| Formula | Space group | Functional | Theoretical band gap [eV] | measured |
|---|---|---|---|---|
| AgInSe2 | Pna21 | DFT-PBE | 0.0 | AgInSe2 (I-42d): band gap = 1.24 eV (single crystal, 80 K, optical absorption edge) |